DFT results

r2SCAN predicts that CuGd₂KSe₄ (Cmcm, no. 63) has a mean atomic volume of 26 Å^3/atom.

r2SCAN gives AuHgS (C2/m, no. 12) a mean atomic volume of 25 Å^3/atom.

r2SCAN+rVV10 predicts that Ag3CuIn4Te8 (P-4) has a mean atomic volume of 32 Å^3/atom.

HSE06 predicts that MgCdSi2As4 (I-4) has a mean atomic volume of 24 Å^3/atom.

HSE06+D3 gives (CH₃NH₃)₂ZnBr₄ (Cmce, no. 64) a mean atomic volume of 13 Å^3/atom.

r2SCAN+rVV10 predicts that Bi₂Rb₅Sb₂ (C2/m, no. 12) has a mean atomic volume of 45 Å^3/atom.

In the lab, ZnBaSbF (P4/nmm) shows a volume of 24.08 Å³/atom (293 K, diffraction). r2SCAN+rVV10 predicts that ZnBaSbF (P4/nmm, no. 129) has a mean atomic volume of 24 Å^3/atom.

r2SCAN gives TiSc₂N₃ (P3̄m1, no. 164) a mean atomic volume of 11 Å^3/atom.

Measurements on AgInSe2 (I-42d) find a volume of 27.00 Å³/atom (diffraction). r2SCAN+rVV10 predicts that chalcopyrite silver indium selenide (I4̄2d, no. 122) (ISPIN = 1) has a mean atomic volume of 28 Å^3/atom.

When SrH2I2O7 (C2/c) is measured, the volume is 13.86 Å³/atom (diffraction). r2SCAN0 predicts that Sr(IO₃)₂·H₂O (P2₁/c, no. 14) has a mean atomic volume of 14 Å^3/atom.

Measurements on KSbO3 (R-3) find a volume of 15.11 Å³/atom (diffraction). optB86b-vdW gives ilmenite-type potassium metaantimonate a mean atomic volume of 16 Å^3/atom.

As measured, Ba2B4Se13 (P21/c) has a volume of 24.36 Å³/atom (diffraction). r2SCAN predicts that Ba2B4Se13 (P21/c) has a mean atomic volume of 25 Å^3/atom.

When PbSb2O6 (P-31m) is measured, the volume is 14.54 Å³/atom (diffraction). r2SCAN predicts that PbSb2O6 (P-31m) has a mean atomic volume of 15 Å^3/atom.

r2SCAN predicts that ω-Al₇Cu₂Ir has a mean atomic volume of 15 Å^3/atom.

r2SCAN predicts that Sm-124 (Cu₄SmBa₂O₈) has a mean atomic volume of 14 Å^3/atom.

Measurements on Bi2Mn2Ba2O (P63/mmc) find a volume of 28.68 Å³/atom (diffraction). r2SCAN+rVV10 predicts that Bi₂Mn₂Ba₂O (P6₃/mmc, no. 194) has a mean atomic volume of 28 Å^3/atom.

r2SCAN predicts that InPdCa (P6̄2m, no. 189) has a mean atomic volume of 23 Å^3/atom.

r2SCAN predicts that ZnPt₃Hf₂ (P3̄m1, no. 164) has a mean atomic volume of 17 Å^3/atom.

r2SCAN+rVV10 predicts that La₂PbS₄ (I4̄2d, no. 122) has a mean atomic volume of 24 Å^3/atom.

r2SCAN gives CuBaTe₂ (P2₁/c, no. 14) a mean atomic volume of 30 Å^3/atom.

r2SCAN gives Zr4Si3Sb5 (P-4m2) a mean atomic volume of 21 Å^3/atom.

r2SCAN+rVV10 gives AlNdCaO₄ (Cmcm, no. 63) a mean atomic volume of 12 Å^3/atom.

r2SCAN+rVV10 gives Dy₂O₂(SO₄) (dysprosium oxysulfate) (C2/c, no. 15) a mean atomic volume of 12 Å^3/atom.

r2SCAN+U gives SrCaNiP₂O₈ (P1̄, no. 2) a mean atomic volume of 12 Å^3/atom.